DFT results

DFT-r2SCAN gives L12 TiAl3 (Pm-3m) (-2% uniaxial strain along [110]) a density ρ of 3.503 g/cm3, an average nearest-neighbor distance of 2.740 angstrom, a d_min(Al–first shell) of 2.740 angstrom, a first-shell Al bond distance (max.) of 2.804 angstrom and an average transverse strain of 0.413 %. When unstrained TiAl3 (I4/mmm) is measured, the density is 3.4 g/cm³.
MACE-MPA-0 (machine-learned potential) predicts that Pt2 Sc1 Sn1 (No. 63) (remark: without LO-TO splitting) has a highest phonon wavenumber at q = 0 (without LO–TO splitting) of 202 1/cm.
WC predicts that Cs2 H4 In1 K1 (No. 8) has an atomic volume of 25.2 A^3/atom.
HSE06+BSE gives 2H-ScCuO2 (No. 194) (+3.6% shear strain between [1-100] and [11-20]) a BSE refractive index at 589 nm of 2.500.
PBEsol+DMFT predicts that MnCuCoAl (F-43m) has a largest persistent d-electron local moment in the paramagnet of 3.341 μ_B and a highest instantaneous on-site magnetic moment of the d electrons of 3.530 μ_B.
DFT-r2SCAN predicts that Al3 Cd2 Cr1 O8 (No. 166) (+2.25% shear strain between [11-20] and [0001]) has a total magnetic moment per atom of 0.21 μB/atom.
DFT-PBEsol gives As1 Ga5 N2 P2 (No. 44) (+2% uniaxial strain along [010]) an atomic volume of 16.7 A^3/atom.
DFT-PBEsol gives Pt2 Sc1 Zn2 (No. 123) an atomic volume of 16.5 A^3/atom.
HSE06+BSE predicts that SiH4 (C2/c) has a binding energy E_bind of the lowest momentum-direct exciton of 1.749 eV, an E_opt (first bright exciton) of 6.228 eV, an E_onset (α = 10 μm⁻¹) of 6.093 eV, a reflectance R at λ = 589 nm of 6.479 % and a refractive index at 589 nm of 1.683.
PBEsol+DMFT gives ZrNi2In3 (P6/mmm) a largest persistent d-electron local moment in the paramagnet of 0.035 μ_B, a highest instantaneous on-site magnetic moment of the d electrons of 0.948 μ_B and a mass enhancement m*/m of 1.146.
DFT-HSE06 predicts that NbMo3Co3 (P-6m2) (-2.25% uniaxial strain along [11-20], other dimensions held) has a N(E) within ~0.2 eV of E_F of 0.596 states/eV per atom.
DFT-PBEsol predicts that β-HgS has an E_form of -0.18 eV/atom. In the lab, it shows a formation enthalpy of -53.6 kJ/mol (metacinnabar, 298.15 K).
SevenNet-0 (machine-learned potential) predicts that Ni1 O3 Ti1 (No. 155) (R32 order with 12% unlike pairs) has an energy relative to the R32 ordering with 88% unlike pairs of 96.93 meV/atom.
MACE-MPA-0 (machine-learned potential) gives Cu1 F8 Ni2 Sr1 (No. 65) an atomic volume of 13.9 A^3/atom.
DFT-HSE06 predicts that Pt1 S2 Se2 Ti1 (No. 164) (on the lattice of TiSnS2Se2) has a calculated minimum direct band gap of 0.603 eV.
DFT-PBEsol gives Br3 Cl1 I2 Rb2 W1 (No. 42) (+0.5% uniaxial strain along [100]) an atomic volume of 33.1 A^3/atom.
DFT-HSE06 gives Co2 Si2 W1 (No. 139) a calculated energy gap of 0.00 eV.
HSE03 predicts that Cu4 Sc3 (No. 139) has a calculated energy gap of 0.00 eV.
DFT-PBEsol predicts that Cs1 Cu1 F6 (No. 148) has a bulk modulus B_0 of 14 GPa.
DFT-HSE06 predicts that NiOF3 (C2/m) (remark: doubtful: the run may have ended in a false, metastable or unconverged electronic or spin state) has a calculated energy gap of 0.17 eV.
DFT-r2SCAN predicts that Al3 As1 N2 (No. 119) (+1.5% biaxial strain in the (001) plane) has a ΔE vs. the undeformed cell of 2.992 meV/atom and a half-trace of the in-plane stress tensor (compression negative) of 2.415 GPa.
PET-OMat-S (machine-learned potential) gives Mn1 Rh4 Zr5 (No. 123) (remark: without LO-TO splitting) a highest phonon wavenumber at q = 0 (without LO–TO splitting) of 241 1/cm.
DFT-PBEsol predicts that Al1 Pt2 (No. 51) has a N(E) within ~0.4 eV of E_F of 0.245 states/eV per atom.
DFT-HSE06 gives Se3 Ta2 (No. 11) (-1.5% biaxial strain in the (100) plane) a calculated energy gap of 0.00 eV.
LDA (VWN) predicts that B1 Ca1 Pd3 (No. 221) has a N(E) within ~0.2 eV of E_F of 0.717 states/eV per atom.
DFT-HSE06 predicts that Mg1 O4 V2 (No. 141) (at 10 GPa) (remark: doubtful: differences from other cells or methods may come from unequal k-meshes, smearings or other settings) has a maximum local spin moment of 1.456 μ_B. As measured, Mg1 O4 V2 (I41/amd) at ambient pressure has an ordered moment of 0.7 μB (for V, neutron diffraction).
DFT-r2SCAN gives Ge1 Ni1 O1 S1 (No. 129) (remark: doubtful: it includes the strain energy of another functional's geometry) an E_form of -0.57 eV/atom.
DFT-HSE06 predicts that Cr4 Se8 Zr1 (No. 164) (+0.75% biaxial strain in the (0001) plane) has a maximum local spin moment of 3.069 μ_B.
DFT-PBEsol predicts that Pt4Ni5 (I4/mmm) (+0.8% biaxial strain in the (001) plane) has a N(E) within ~0.2 eV of E_F of 1.675 states/eV per atom, a degree of spin polarisation around E_F of -52.91 %, a maximum local spin moment of 0.753 μ_B, a ΔE vs. the undeformed cell of 1.281 meV/atom and a half-trace of the in-plane stress tensor (compression negative) of 2.146 GPa.
DFT-r2SCAN gives Al5 N6 Sc1 Zr12 (No. 189) a density ρ of 5.629 g/cm3, an average nearest-neighbor distance of 2.453 angstrom, a length of lattice vector a of 5.618 angstrom, a length of lattice vector c of 14.66 angstrom and an average nearest-neighbor distance at the 12-coordinate Sc site of 3.169 angstrom.
DFT-PBEsol predicts that Al3 As3 Ga3 P1 Sb2 (No. 8) (+3% uniaxial strain along [100]) has an atomic volume of 24.6 A^3/atom.
DFT-PBEsol predicts that TiVO4 (I41md) (+1% uniaxial strain along [100]) has a N(E) within ~0.4 eV of E_F of 0.342 states/eV per atom, a degree of spin polarisation around E_F of 79.25 %, a maximum local spin moment of 0.971 μ_B, a ΔE vs. the undeformed cell of 1.082 meV/atom and a tension-positive uniaxial stress of 3.748 GPa.